DFT results

Task: estimate the r2SCAN result for Na2Al2Si3O10 (space group Fdd2, orthorhombic).
Answer: density 2.18 g/cm³, energy above competing phases 57 meV/atom and cohesive energy 5.98 eV/atom

Task: estimate the r2SCAN result for the (100) facet of TiPd3In (space group C2/c, monoclinic) (remark: on (100), O next to Ti, H to Pd and Ti).
Answer: barrier to splitting adsorbed H2O in r2SCAN 0.32 eV, energy of H2O's fragments side by side in r2SCAN -1.91 eV and transition-state energy for splitting H2O in r2SCAN -0.702 eV

Q: What does r2SCAN give for the (10-13) facet of HfTiInN (space group P-3m1, trigonal)?
A: The work function is 4.01 eV.

Q: What does r2SCAN give for the (310) facet of Zr3Si (space group P42/n, tetragonal)?
A: The surface energy is 1.96 J/m2.

Task: estimate the r2SCAN result for a dilute Cu impurity in RhIr7 (space group Fm-3m, cubic).
Answer: heat of solution of Cu 0.34 eV, heat of solution of Cu at saturation 0.34 eV, change of volume by one atom of Cu -1.9 Å³ and excess of the heat at saturation over that from the element 0.00 eV

Task: estimate the r²SCAN+rVV10 result for the (11-1) facet of CsEuAsTe3 (space group P21/c, monoclinic).
Answer: surface energy 0.32 J/m2

Q: What does r2SCAN give for the (001) facet of NdZrIr (space group Pnma, orthorhombic)?
A: The work function is 2.78 eV.

Q: What does derived from HSE06, and from the study of doping limits (r²SCAN+rVV10, against HSE06's band edges) give for chalcopyrite magnesium germanium arsenide?
A: The span between the two doping limits is 1.27 eV.

Q: What does r2SCAN give for Pt3Si (space group C2/m, monoclinic)?
A: The bulk modulus is 219 GPa.

When Na2SO3 (P-3) is measured, the volume is 13.10 Å³/atom (diffraction).
Task: estimate the r2SCAN result for sodium sulphite (space group P-3, trigonal) (spin polarization neglected).
Answer: volume 13.0 Å³/atom

Q: What does an estimate of Ce³⁺'s light (PBEsol ΔSCF and a learned potential's force constants, scaled to measurement) give for Gd(OH)2Cl (space group P21/m, monoclinic)?
A: The estimated energy of Ce³⁺'s 5d-4f emission is 3.25 eV.

Task: estimate the HSEsol result for sodalite-type tetracalcium trialuminate.
Answer: calculated band gap 5.55 eV